Q: What does DFT-r2SCAN give for AlBP2 (space group Pmc21)?
A: The orientation-averaged phonon thermal conductivity at 300 K is 85.43 W/m·K and the average lattice thermal conductivity of the isotopically pure crystal at 300 K is 86.53 W/m·K.

Q: What does rVV10 give for 2H-WTe2 (space group P63/mmc)?
A: The orientation-averaged phonon thermal conductivity at 300 K is 14.00 W/m·K, the lattice thermal conductivity perpendicular to the c axis at 300 K is 19.85 W/m·K and the average lattice thermal conductivity of the isotopically pure crystal at 300 K is 14.40 W/m·K.

Task: estimate the PET-OMat-S (machine-learned potential) result for LaNbO4 (space group I41/amd).
Answer: orientation-averaged phonon thermal conductivity at 300 K 4.320 W/m·K, lattice thermal conductivity perpendicular to the c axis at 300 K 3.652 W/m·K, phonon thermal conductivity along the c-axis at 300 K 5.657 W/m·K and average lattice thermal conductivity of the isotopically pure crystal at 300 K 4.324 W/m·K

Task: estimate the PET-OMat-S (machine-learned potential) result for ordered Ga0.25Al0.75N (space group P-43m) (at 10 GPa).
Answer: orientation-averaged phonon thermal conductivity at 300 K 139.1 W/m·K and average lattice thermal conductivity of the isotopically pure crystal at 300 K 148.5 W/m·K

Q: What does PET-MAD-S 1.6+D3(BJ) (machine-learned potential) give for Al2PAs (space group P-4m2) (at 4 GPa)?
A: The orientation-averaged phonon thermal conductivity at 300 K is 73.16 W/m·K, the lattice thermal conductivity perpendicular to the c axis at 300 K is 76.84 W/m·K, the phonon thermal conductivity along the c-axis at 300 K is 65.78 W/m·K and the average lattice thermal conductivity of the isotopically pure crystal at 300 K is 73.16 W/m·K.

As measured, ZnTe (F-43m) has a thermal conductivity of 18 W/(m K) (300 K) and a thermal conductivity of 0.18 W/(cm K) (300 K, lattice part). As measured, ZnTe (cubic, F-43m) has a thermal conductivity of 0.18 W/(cm K), or 18 W/(m K) (300 K).
Task: estimate the DFT-r2SCAN result for wurtzite ZnTe.
Answer: orientation-averaged phonon thermal conductivity at 300 K 15.78 W/m·K, lattice thermal conductivity perpendicular to the c axis at 300 K 15.96 W/m·K, phonon thermal conductivity along the c-axis at 300 K 15.42 W/m·K and average lattice thermal conductivity of the isotopically pure crystal at 300 K 16.35 W/m·K

Q: What does PET-OMat-S (machine-learned potential) give for alpha-Li2O?
A: The orientation-averaged phonon thermal conductivity at 300 K is 20.06 W/m·K and the average lattice thermal conductivity of the isotopically pure crystal at 300 K is 20.76 W/m·K.

Q: What does PET-MAD-S 1.6 (machine-learned potential) give for InGaPAs (space group Pmm2)?
A: The orientation-averaged phonon thermal conductivity at 300 K is 26.41 W/m·K and the average lattice thermal conductivity of the isotopically pure crystal at 300 K is 26.64 W/m·K.

Q: What does PET-OMat-S (machine-learned potential) give for ordered Ge0.5Si2.5N4 (space group F-43m)?
A: The orientation-averaged phonon thermal conductivity at 300 K is 65.41 W/m·K and the average lattice thermal conductivity of the isotopically pure crystal at 300 K is 69.84 W/m·K.

Task: estimate the PET-MAD-S 1.6 (machine-learned potential) result for ordered Mg0.75Zn0.25O (space group Pmmm) (at 8 GPa).
Answer: orientation-averaged phonon thermal conductivity at 300 K 26.75 W/m·K and average lattice thermal conductivity of the isotopically pure crystal at 300 K 28.19 W/m·K

Q: What does PET-OMAD-S (machine-learned potential) give for AlB2N3 (space group P3m1) (+1% biaxial strain in the (11-20) plane)?
A: The orientation-averaged phonon thermal conductivity at 300 K is 98.54 W/m·K, the lattice thermal conductivity perpendicular to the c axis at 300 K is 116.6 W/m·K, the phonon thermal conductivity along the c-axis at 300 K is 62.47 W/m·K and the average lattice thermal conductivity of the isotopically pure crystal at 300 K is 105.0 W/m·K.

Task: estimate the PET-OMAD-S+D3(BJ) (machine-learned potential) result for Al2B3N5 (space group Imm2) (+1% biaxial strain in the (001) plane).
Answer: orientation-averaged phonon thermal conductivity at 300 K 98.82 W/m·K and average lattice thermal conductivity of the isotopically pure crystal at 300 K 102.3 W/m·K

Task: estimate the DFT-r2SCAN result for ordered Si0.5Ge0.5O2 (space group I-4) (1 + 1 superlattice).
Answer: orientation-averaged phonon thermal conductivity at 300 K 14.01 W/m·K, lattice thermal conductivity perpendicular to the c axis at 300 K 15.59 W/m·K, phonon thermal conductivity along the c-axis at 300 K 10.85 W/m·K and average lattice thermal conductivity of the isotopically pure crystal at 300 K 14.15 W/m·K

Q: What does DFT-r2SCAN give for ordered Cd0.2Zn0.8S0.8Te0.2 (space group R3m) (remark: doubtful)?
A: The orientation-averaged phonon thermal conductivity at 300 K is 8.160 W/m·K, the phonon thermal conductivity along the c-axis at 300 K is 5.529 W/m·K and the average lattice thermal conductivity of the isotopically pure crystal at 300 K is 8.470 W/m·K.

Q: What does PET-OMAD-S (machine-learned potential) give for In2BP3 (space group I-4m2) (+1.5% uniaxial strain along [001])?
A: The orientation-averaged phonon thermal conductivity at 300 K is 14.44 W/m·K, the lattice thermal conductivity perpendicular to the c axis at 300 K is 16.71 W/m·K and the average lattice thermal conductivity of the isotopically pure crystal at 300 K is 14.55 W/m·K.

When CuInSe2 (chalcopyrite, I-42d) at ambient pressure is measured, the thermal conductivity is 3.7 W/(m K) (300 K) and the thermal conductivity is 0.086 W/(cm K).
Q: What does PET-OMat-S (machine-learned potential) give for α-CuInSe2 (at 4 GPa)?
A: The orientation-averaged phonon thermal conductivity at 300 K is 4.808 W/m·K, the lattice thermal conductivity perpendicular to the c axis at 300 K is 4.812 W/m·K, the phonon thermal conductivity along the c-axis at 300 K is 4.801 W/m·K and the average lattice thermal conductivity of the isotopically pure crystal at 300 K is 4.853 W/m·K.